Calculated properties

compound, space group, system, functional, remark, result, experimental value
Y2TaMoCSi2, Cm, -, PET-OMat-S (machine-learned potential), -, lowest ω_opt(Γ) (< 0 if imaginary) 135.8 cm⁻¹, -
EuSnSeTe, I-4m2, -, DFT-r2SCAN, -, magnetization M 1.74 μ_B/atom, -
Sn2N2BrI, Pmm2, -, DFT (LDA), -, hole effective mass (harmonic mean over directions) 0.470 m0, -
Mo6W, "C2/m, no. 12", +0.8% biaxial strain in the (001) plane, DFT-PBEsol, -, mean density of states in a window of roughly ±0.2 eV centred on EF 0.627 states/eV per atom; strain-induced change in total energy 2.448 meV per atom; direction-averaged in-plane stress σip (positive for tension) 3.439 GPa, -
As6Mo2NbTa, "Cm, no. 8", at 12 GPa, DFT-r2SCAN, -, longest Nb–X distance (X = first-shell neighbor) 2.612 Å; volumetric change -9.120 %, -
AuGeIn2Sr, "I4mm, no. 107", -, PET-OMAD-S (machine-learned potential), -, average volume per atom 24.0 Å³ per atom, -
InMgNiPt, "F-43m, no. 216", -, TM, -, computed band-gap energy 0.00 eV, -
GeTaV, "P-62m, no. 189", -, DFT-HSE06, doubtful, average volume per atom 15.4 Å³ per atom, -
GeMgS2, "P4/mmm, no. 123", -, RPA@r²SCAN, -, formation energy -0.97 eV per atom, -
cadmium polonide, "F-43m, no. 216", -, DFT-PBEsol, -, formation energy -0.18 eV per atom, -
CMn2RuZn, "P4/mmm, no. 123", -, vdW-DF-cx, not the ground state, magnetization M 0.79 μ_B/atom, -
SrCaSnPbTe4, P2/m, -, DFT-HSE06, -, lattice parameter along the a axis 7.961 Å; b-axis length 4.593 Å; c-axis lattice parameter 8.002 Å; density 5.797 g/cm^3; mean nearest-neighbour distance 3.227 Å; angle β between the conventional lattice vectors a and c 109.3 degrees, -
Ba4BiO8Y, "Cmmm, no. 65", -, DFT-r2SCAN, -, average electron effective mass 0.57 m0, -
AlAs2In2Sb, "P-3m1, no. 164", -1.5% biaxial strain in the (0001) plane, vdW-DF3-opt1, -, mean density of states in a window of roughly ±0.2 eV centred on EF 0.464 states/eV per atom, -
Ca4O8SiSn, "Cmmm, no. 65", -, DFT-r2SCAN, -, average electron effective mass 0.43 m0, -
Ba3Fe2Se9Sr, "P3m1, no. 156", -, DFT-r2SCAN, not the ground state, mean density of states in a window of roughly ±0.4 eV centred on EF 0.495 states/eV per atom; maximum spin magnetic moment on a single atom 3.436 μ_B, -
CaCuO2, Cmmm, -, SevenNet-l3i5 (machine-learned potential), -, formation energy -1.72 eV per atom, -
CaPtO3, P6322, -, DFT-r2SCAN, doubtful, hole effective mass (harmonic mean over directions) 2.368 m0, -
K2Li2HfTe4, C2/m, -, DFT-r2SCAN, -, Debye temperature from elastic constants 194.9 K, -
Pb2Hg3S4Se, Imm2, -, PBEsol+D3(BJ), doubtful: it includes the strain energy of another functional's geometry, formation energy -0.19 eV per atom, -
C4Cl3CoGeO4, "R3, no. 146", -, rVV10, -, average volume per atom 19.0 Å³ per atom, -
O4TiV, "I41md, no. 109", +1% uniaxial strain along [100], AM05, -, mean density of states in a window of roughly ±0.4 eV centred on EF 0.334 states/eV per atom; spin polarisation in the vicinity of the Fermi level 81.02 %; maximum spin magnetic moment on a single atom 0.980 μ_B, -
S2Se4W3, "P3m1, no. 156", +0.5% uniaxial strain along [11-20], rev-vdW-DF2, -, hole effective mass (harmonic mean over directions) 0.920 m0; strain-induced change in total energy 0.272 meV per atom; uniaxial normal stress (compression negative) 0.945 GPa, -
AgCl6RbRu, "P312, no. 149", -, HLE17, "doubtful: the cells may be in different spin or electronic states, so their differences needn't come from the stated change", maximum spin magnetic moment on a single atom 1.486 μ_B, -
FeMg2O6Ru, "R3, no. 146", R3 order with 23% unlike pairs, rVV10, doubtful: it includes the strain energy of another functional's geometry, energy per atom referenced to the R3-ordered phase with 100% unlike pairs 47.27 meV per atom, -
In2N7Sc2Y3, "I4/mmm, no. 139", -, TM, doubtful: it includes the strain energy of another functional's geometry, formation energy -1.28 eV per atom, -
AgScSe2, "P3m1, no. 156", on the lattice of AgAlSe2, SCAN, -, average electron effective mass 0.63 m0, -
orthorhombic cesium lead bromide, -, +2% uniaxial strain along [001], DD-r²SCANH, -, computed band-gap energy 4.71 eV, -
tellurium, "P3121, no. 152", -, r²SCAN+D3(BJ), -, average volume per atom 34.1 Å³ per atom, volume = 33.77 Å³/atom (diffraction)
CdIn2O6Si, "R3, no. 146", +1.5% uniaxial strain along [0001], GW (G0W0 from r²SCAN), -, computed minimum direct band gap 2.791 eV, -
yttrium borate, "R-3c, no. 167", -, DFT-PBEsol, -, hole effective mass (harmonic mean over directions) 1.590 m0; G_Hill 57.18 GPa; polycrystalline Young's modulus (Hill) 151.7 GPa; elastic stiffness constant C11 265.5 GPa; elastic stiffness constant C12 120.7 GPa, -
AgV7, "I4/mmm, no. 139", -, DFT-PBEsol, -, average volume per atom 13.4 Å³ per atom, -